DD-RSH-CAM predicts that tetragonal Ga4N3P in I-42m has a theoretical width of the largest electronic gap close to EF of 1.794 eV and a theoretical HOMO-LUMO gap of 1.794 eV.

HSE06 hybrid DFT gives a substitutional sodium impurity at the strontium site in alpha-SrTa2O6 (1 out of 4) (remark: doubtful: a hybrid seldom loses a moment, so this one has probably kept a false state from its start) a theoretical width of the largest electronic gap close to EF of 4.534 eV, a theoretical HOMO-LUMO gap of 0.000 eV, a cell spin magnetic moment of 0.000 μB and a maximum local spin moment of 0.007 μB. Measurements on undoped SrTa2O6 (Pnma) find a band gap of 4.4 eV (powder, diffuse-reflection absorption spectroscopy).

HSE06 hybrid DFT predicts that a substitutional tantalum impurity at the scandium site in zircon-type ScVO4 in I41/amd (1 out of 6) has a theoretical width of the largest electronic gap close to EF of 1.893 eV, a theoretical HOMO-LUMO gap of 1.667 eV, a cell spin magnetic moment of 2 μB and a maximum local spin moment of 0.747 μB. As measured, undoped ScVO4 (I41/amd) has an optical gap of 3.49 eV (77 K, lowest band of the luminescence excitation spectrum).

DFT-LDA predicts that a neutral vacant strontium site in orthorhombic Sr2PtH6 in Cmce (supercell of 36 atoms) has a theoretical width of the largest electronic gap close to EF of 1.203 eV and a theoretical HOMO-LUMO gap of 0.000 eV.

r2SCAN+D3(BJ) gives I substituting for S (site 4 of 4) in TaS4 in C2/c (1 in 32) a theoretical width of the largest electronic gap close to EF of 0.525 eV and a theoretical HOMO-LUMO gap of 0.000 eV.

DFT (PBEsol) gives a substitutional zinc impurity at the mercury site (2-fold site) in monoclinic Hg3PI3 in Pm (1 out of 12) a theoretical width of the largest electronic gap close to EF of 0.745 eV and a theoretical HOMO-LUMO gap of 0.745 eV.

LAK predicts that neutral antisite copper on the scandium sublattice in rhombohedral ScCu2InO4 in R-3m (supercell of 32 atoms) has a theoretical width of the largest electronic gap close to EF of 0.712 eV and a theoretical HOMO-LUMO gap of 0.137 eV.

BEEF-vdW gives neutral antisite iodine on the thallium sublattice in a sheet of LaTlI (supercell of 24 atoms) a theoretical width of the largest electronic gap close to EF of 0.236 eV and a theoretical HOMO-LUMO gap of 0.000 eV.

DD-RSH-CAM gives a substitutional manganese impurity at the copper site in orthorhombic SrYCuSe3 in Cmcm (1 out of 6) (remark: doubtful: the moment doesn't fit the electron count, so bands are partly filled on this k-mesh) a theoretical width of the largest electronic gap close to EF of 1.935 eV, a theoretical HOMO-LUMO gap of 0.000 eV, a cell spin magnetic moment of 4.999 μB and a maximum local spin moment of 4.537 μB.

CAM-B3LYP predicts that a substitutional antimony impurity at the silver site in monoclinic AgNCO in P21/m (1 out of 8) (remark: doubtful) has a theoretical width of the largest electronic gap close to EF of 3.959 eV.

DFT (PBEsol) gives a neutral Hg-on-S antisite (site 5 of 6) in Cd4HgZnS6 in P3m1 (36-atom cell) (remark: doubtful: the moment doesn't fit the electron count, so bands are partly filled on this k-mesh) a theoretical width of the largest electronic gap close to EF of 0.582 eV and a theoretical HOMO-LUMO gap of 0.000 eV.

r2SCAN meta-GGA predicts that a substitutional arsenic impurity at the oxygen site (site 3 of 5) in triclinic K2MgH4Cr2O10 in P-1 (1 out of 20) has a theoretical width of the largest electronic gap close to EF of 1.134 eV and a theoretical HOMO-LUMO gap of 0.688 eV.